Calculations on trigonal C<sub>3</sub>Ge<sub>5</sub> (P3m1) with GFN1-xTB (tight binding) yield a density of electronic states g(E) within roughly 0.2 eV on either side of the Fermi level of 0.103 states/eV per atom.

Calculations on alpha-Sn (Fd-3m) (+1.6% [001] uniaxial strain, lateral dimensions fixed) with PET-OMAD-S (machine-learned potential) yield an energy relative to the unstrained structure of 1.654 meV per atom and a uniaxial normal stress (compression negative) of 0.911 GPa.

With PBEsol, we obtain for cubic CNdRh<sub>3</sub> (Pm-3m) (remark: without LO-TO splitting) an ω<sub>max</sub>(Γ) of 368 cm-1.

Calculations on CdZnSeTe (Pmm2) (-2% biaxial strain in the (001) plane) with rev-vdW-DF2 yield a computed direct gap E<sub>g</sub>,dir of 0.321 eV.

With r2SCAN, we obtain for cubic KNbO<sub>3</sub> a computed E<sub>g</sub> of 1.92 eV.

Calculations on L12 Co<sub>3</sub>Nb (Pm-3m) (at 7.5 GPa) with PET-OMat-S (machine-learned potential) yield a Hill-averaged shear modulus G<sub>H</sub> of 125.0 GPa, a polycrystalline Young's modulus (Hill) of 320.3 GPa, an elastic modulus C<sub>11</sub> of 348.9 GPa, an elastic modulus C<sub>12</sub> of 192.4 GPa, an elastic modulus C<sub>44</sub> of 171.0 GPa and a Poisson's ratio ν<sub>H</sub> in the Hill approximation of 0.282.

With PBE0@PBE, we obtain for a 2D sheet of MoSSe a CBM depth below vacuum of 3.42 eV.

With PBEsol, we obtain for rock salt InN (Fm-3m) (at the lattice parameters of ZrN) a Hill-averaged shear modulus G<sub>H</sub> of 129.6 GPa, a polycrystalline Young's modulus (Hill) of 329.1 GPa, an elastic modulus C<sub>11</sub> of 407.0 GPa, an elastic modulus C<sub>12</sub> of 153.7 GPa and an elastic modulus C<sub>44</sub> of 131.6 GPa.

Calculations on monoclinic MnSb<sub>4</sub> (C2/m) with PBEsol yield a density of electronic states g(E) within roughly 0.4 eV on either side of the Fermi level of 0.619 states/eV per atom, a spin polarization near the Fermi level of -29.84 % and a max. atomic spin moment m<sub>s</sub> of 2.265 μ_B.

With PBEsol, we obtain for alpha-N<sub>4</sub>Si<sub>3</sub> a computed E<sub>g</sub> of 4.55 eV. As measured, it has an optical gap of 5.6 eV (powder, diffuse reflectance edge).

Calculations on hexagonal MoSeTe (P-6m2) (+2% isotropic strain within the (0001) plane) with rev-vdW-DF2 yield an atomic volume of 23.5 Å³ per atom.

With PET-MAD-S 1.6 (machine-learned potential), we obtain for trigonal AsGa<sub>3</sub>NP (P3m1) an elastic modulus C<sub>44</sub> of 46.48 GPa, a Poisson's ratio ν<sub>H</sub> in the Hill approximation of 0.274, a H<sub>V</sub> (empirical estimate) of 7.442 GPa, a longitudinal wave velocity of the polycrystalline aggregate of 5.584 km s⁻¹, a speed of sound (shear waves, polycrystal) of 3.117 km s⁻¹ and an elastic-constant Debye temperature T<sub>D</sub> of 394.6 K.

With PET-OMat-S (machine-learned potential), we obtain for orthorhombic Ag<sub>3</sub>In<sub>5</sub> (Amm2) an atomic volume of 23.0 Å³ per atom.

With MACE-MPA-0 (machine-learned potential), we obtain for monoclinic N<sub>3</sub>NbZr<sub>2</sub> (C2/c) an atomic volume of 11.8 Å³ per atom.

Calculations on BAs (P-6m2) with LDA (remark: doubtful: it includes the strain energy of another functional's geometry) yield an E<sub>f</sub> of 0.43 eV atom⁻¹.

Calculations on hexagonal CeLaRu<sub>2</sub>Sn<sub>2</sub> (P-6m2) with PBEsol yield a density of 9.107 g/cc, an avg. NN distance r<sub>NN</sub> of 2.870 Å, a unit-cell edge length a of 4.694 Å, a length of lattice vector c of 13.73 Å and a Ru-site bond length averaged over the 3 nearest neighbours of 2.711 Å.